Computed values

DFT-HSE06 run on LuSc₂InGaN₅ (Imm2, No. 44) (remark: doubtful: the cell and its end members may not have kept one structure) finished: ΔE_mix vs. Imm2 Sc₃InGaN₅ and Imm2 Lu₃InGaN₅ = 19.44 meV atom⁻¹
DFT-PBEsol run on KCdSbBr₃Cl₃ (P1, No. 1) finished: transverse sound velocity v_t of the polycrystalline aggregate = 1.187 km/s, Debye temperature Θ_D from the average sound velocity = 124.1 K
HSE06+D3(BJ) run on Pt₅Se₆Te₄ (P3m1, No. 156), pressurized to 1 GPa finished: theoretical bandgap energy = 0.00 eV
DFT-r2SCAN run on Mn₅Fe (Cmmm, No. 65) (remark: doubtful) finished: DOS near E_F (about ±0.2 eV) = 0.539 states/eV per atom, electron spin polarization in an energy window around E_F = 16.75 %, largest local spin magnetic moment μ_spin = 3.573 μ_B
DFT (LDA) run on Cu₂ZrP₂ (P3̄m1, No. 164), +1.5% strain applied along the [0001] axis finished: theoretical bandgap energy = 0.00 eV
DFT-PBEsol run on Nb₂VC₃ (P4/mmm, No. 123) (remark: without LO-TO splitting) finished: highest-frequency Γ mode without LO–TO splitting = 750 1/cm
DFT-PBEsol run on ScGaAlN3 (I4mm) (remark: doubtful) finished: direction-averaged optical dielectric constant = 9.900, static refractive index n(0) averaged over directions = 3.147
DFT-r2SCAN run on MgPbBeSnTe₄ (P2/m, No. 10) finished: density ρ = 6.436 g cm⁻³, average nearest-neighbor distance = 2.929 Å, lattice parameter a = 7.423 Å, lattice constant b = 4.244 Å, c = 7.524 Å, interaxial angle β in the conventional cell = 108.8 °
SCAN run on TiNiPtAl (F-43m) finished: DOS near E_F (about ±0.2 eV) = 0.763 states/eV per atom, average Fermi velocity = 3.224 10⁵ m/s
PET-OMat-S (machine-learned potential) run on RhAl₇ (P4/mmm, No. 123) finished: lowest Γ-point phonon frequency excluding acoustic modes (imaginary reported as negative) = 75.40 1/cm
vdW-DF-cx run on LaYOs₄ (F4̄3m, No. 216) finished: DOS near E_F (about ±0.2 eV) = 1.139 states/eV per atom
r2SCAN+rVV10 run on TiNiGe (Pnma, No. 62), +2% strain applied along the [010] axis finished: theoretical bandgap energy = 0.00 eV
PET-OMat-S (machine-learned potential) run on AlB₅P₅As (Pm, No. 6), +1% strain applied along the [010] axis finished: strain energy = 0.854 meV atom⁻¹, uniaxial tensile stress (negative in compression) = 2.069 GPa
DFT-r2SCAN run on CdRhF₆ (R3̄, No. 148) finished: formation energy per atom = -2.01 eV/atom
DFT-PBEsol run on Na₆OTe₂ (Fm3̄m, No. 225) finished: volume = 24.5 Å³ per atom
DFT-r2SCAN run on Ga₅AlSb₄As₂ (P3m1, No. 156) finished: DOS near E_F (about ±0.4 eV) = 0.050 states/eV per atom
r2SCAN+D3(BJ) run on Cl (P2₁/c, No. 14), pressurized to 1.5 GPa finished: volume = 24.3 Å³ per atom; vs experiment: Cl (Cmce) at ambient pressure: volume = 28.86 Å³/atom (113 K, diffraction)
DFT-HSE06 run on NaBiTi₂O₆ (Pmm2, No. 25) finished: volume = 12.8 Å³ per atom
DFT-r2SCAN run on Mn₄Fe₂AlPb (I4/mmm, No. 139) finished: magnetic moment = 2.44 μB per atom
r2SCAN+rVV10 run on Mn8C3N (C2/m) finished: magnetic moment = 1.75 μB per atom
DSH run on brownmillerite Sr₂In₂O₅ (Ima2, No. 46), +1.6% strain along the [100] axis, no transverse cell relaxation finished: theoretical bandgap energy = 3.52 eV
r2SCAN+D4 run on RbK₄CuO₂Se (P4/mmm, No. 123) finished: volume = 27.7 Å³ per atom
DFT-r2SCAN run on RbTl₂NbSe₄ (I4̄2m, No. 121), pressurized to 3 GPa finished: lowest Γ-point phonon frequency excluding acoustic modes (imaginary reported as negative) = 24.35 1/cm
DFT-r2SCAN run on Ba₂Ca₂AgAu₃Bi₄ (Cm, No. 8) finished: DOS near E_F (about ±0.4 eV) = 0.104 states/eV per atom
DFT (LDA) run on AlBiSe (P2₁/m, No. 11), -2.4% strain applied along the [010] axis finished: strain energy = 3.939 meV atom⁻¹, uniaxial tensile stress (negative in compression) = -1.365 GPa
DFT-PBEsol run on Au₃VSSe₃ (R3m, No. 160) finished: bulk modulus B_0 = 38 GPa
DFT (LDA) run on Ga₃InAsSb₂P (Pm, No. 6) finished: lowest Γ-point phonon frequency excluding acoustic modes (imaginary reported as negative) = 48.47 1/cm
DFT-r2SCAN run on Cs₄TlCl₅ (I4, No. 79), -2.4% strain applied along the [100] axis finished: strain energy = 1.437 meV atom⁻¹, uniaxial tensile stress (negative in compression) = -0.459 GPa
DFT-HSE06 run on KLaTl₂I₆ (R3, No. 146) finished: theoretical bandgap energy = 3.90 eV
PET-OMat-S (machine-learned potential) run on Sn13C (I-4m2) finished: bulk modulus B_0 = 39 GPa
HISS+SOC run on Ta₃VW₄ (Cmmm, No. 65) finished: DOS near E_F (about ±0.2 eV) = 0.670 states/eV per atom
optB88-vdW run on hexagonal ZrO (P6̄2m, No. 189) finished: volume = 13.0 Å³ per atom; vs experiment: ZrO (Fm-3m): volume = 12.33 Å³/atom (diffraction)